Formula, Symmetry, System, observed, Theory, Remark, Result
copper oxide CuO, P4_2/mmc, -2% uniaxial strain along [110], "unstrained CuO (monoclinic tenorite, C2/c): highest zone-centre phonon = 633.5 cm⁻¹ (powder, in situ Raman)", AM05, without LO-TO splitting, highest phonon wavenumber at q = 0 (without LO–TO splitting) 547 cm^-1
potassium silver oxide KAgO, F-43m, -, -, PBE, -, formation energy per atom -0.35 eV/atom
tantalum tungsten chromium carbide TaWCrC, P-3m1, P-3m1 order with 17% unlike pairs, -, rSCAN, doubtful: it includes the strain energy of another functional's geometry, "E_rel (reference: P-3m1 ordering, 0% unlike pairs) -4.905 meV per atom"
orthorhombic ZnSnN2, Pna21, -, -, PBE0@PBE, -, calculated lowest direct bandgap 1.722 eV
antifluorite K2ReBr6, Fm-3m, -1.2% biaxial strain in the (001) plane, -, PBEsol, not the ground state, max. atomic spin moment ms 2.292 μ_B
Co4NiSi10, I4/mmm, -, -, PET-OMat-S (machine-learned potential), -, "stiffness matrix element C44 81.03 GPa; Voigt-Reuss-Hill Poisson ratio ν_VRH 0.325; speed of sound (longitudinal, polycrystalline) 7.156 km/s; isotropic aggregate VS 3.645 km/s; θD from the mean sound velocity 519.2 K"
zirconium selenide ZrSe2, -, "nanosheet, +3% uniaxial strain in its plane, at right angles to a shortest lattice vector", -, HSE06@PBE, -, calculated lowest direct bandgap 1.926 eV
RhCuAl2, P4/mmm, -, -, PBE, -, bulk modulus B 149 GPa
cesium tin sulfide Cs4SnS4, P-43m, -, -, PW91, -, calculated lowest direct bandgap 2.098 eV
hafnium cobalt nickel silicide HfCoNiSi2, I-4m2, "+3% uniaxial strain along [001], other dimensions held", -, MACE-MPA-0 (machine-learned potential), -, strain energy per atom 9.835 meV per atom; uniaxial normal stress (compression negative) 7.569 GPa
CuAu-ordered Ga0.5Al0.5As, P-4m2, +1.5% uniaxial strain along [100], -, r²SCAN+D4, -, directional harmonic mean hole mass ⟨1/mh*⟩⁻¹ 0.202 m0; strain energy per atom 1.877 meV per atom; uniaxial normal stress (compression negative) 1.762 GPa
SiCO4, P4/nbm, -, -, r²SCAN+rVV10, -, calculated band-gap energy 1.75 eV
intermetallic AlNbMo2, Fm-3m, -, -, MACE-MPA-0 (machine-learned potential), -, bulk modulus B 157 GPa
Sc2SnHfO6, R-3, at 3 GPa, -, PBE, -, directional harmonic mean hole mass ⟨1/mh*⟩⁻¹ 1.611 m0
Mg4TeO7, F-43m, -, -, PBEsol, -, calculated lowest direct bandgap 0.714 eV
Li4PCl, R-3m, "+2% biaxial strain in the (0001) plane, other dimensions held", -, r²SCAN0, -, calculated band-gap energy 2.41 eV
Ga4N3Sb, P3m1, at 1 GPa, -, r²SCAN+rVV10, -, unit-cell parameter a 3.156 Å; unit-cell edge length c 13.94 Å; density ρ 6.111 g/cm^3; average nearest-neighbor distance ⟨dNN⟩ 2.038 Å; shortest Ga–neighbor distance in the first coordination shell 1.932 Å; d_max from Ga to its first coordination shell 1.987 Å
Sr3Si2P4, C2/c, on the lattice of Sr3Si2As4, -, r2SCAN, -, average nearest-neighbor distance ⟨dNN⟩ 2.561 Å; mean first-shell distance at the P site 2.299 Å
Al3Fe, Pm-3m, -2.4% biaxial strain in the (110) plane, -, PET-OMAD-S (machine-learned potential), -, cell volume per atom 12.9 Å³ per atom
Cd3SeTe2, P3m1, at 6 GPa, -, PET-MAD-S 1.6 (machine-learned potential), -, lowest zone-center optical phonon frequency (negative if imaginary) 16.52 cm^-1
TiTaC2, R-3m, -, -, WC, -, density of states within about 0.2 eV of the Fermi energy 0.295 states/eV per atom; average electron speed at the Fermi level 6.733 10⁵ m/s
MoSTe, R3m, +2.4% biaxial strain in the (0001) plane, -, r²SCAN+rVV10, -, lowest zone-center optical phonon frequency (negative if imaginary) 163.2 cm^-1
VF2, P42/mnm, -, -, mBJ, -, average electron effective mass 1.81 m0
rubidium niobium oxide RbNbO3, P4mm, -, -, HSE06@PBE, "doubtful: the cells may differ in a second way, such as a distortion that only some of them made, so their differences needn't come from the stated change", calculated band-gap energy 3.63 eV
GaAlP2, P3m1, at 0.5 GPa, -, PBEsol, -, volume change -0.561 %
chromium manganese boride CrMnB8, C2/m, -, -, PBEsol, -, formation energy per atom -0.33 eV/atom
RuCoPtNi, Pmmm, -, -, PBEsol, -, density of states within about 0.2 eV of the Fermi energy 1.600 states/eV per atom; spin polarization around the Fermi energy -9.35 %; max. atomic spin moment ms 1.364 μ_B
tantalum germanide TaGe, F-43m, -, -, PBE, doubtful: the cell is unstable against strain in DFT, stiffness matrix element C11 96.40 GPa; stiffness matrix element C12 83.22 GPa; stiffness matrix element C44 -11.74 GPa
TiSSe, -, "nanosheet, +1.2% uniaxial strain in its plane, at right angles to a shortest lattice vector", -, MACE-MPA-0 (machine-learned potential), -, strain energy per atom 1.158 meV per atom; uniaxial stress as force per unit width (positive for tension) 0.870 N/m
L10 NiFe, -, -, volume = 11.49 Å³/atom (diffraction), EAM (force field), -, cell volume per atom 10.3 Å³ per atom
cobalt hafnium silicide Co2HfSi2, I4/mmm, +0.8% uniaxial strain along [001], -, PBEsol, -, unit-cell parameter a 3.681 Å; unit-cell edge length c 9.598 Å; density ρ 9.005 g/cm^3; average nearest-neighbor distance ⟨dNN⟩ 2.344 Å; shortest Si–neighbor distance in the first coordination shell 2.217 Å; d_max from Si to its first coordination shell 2.325 Å
ZnB2ZrO6, R-3, -, -, PBE, doubtful, average electron effective mass 4.39 m0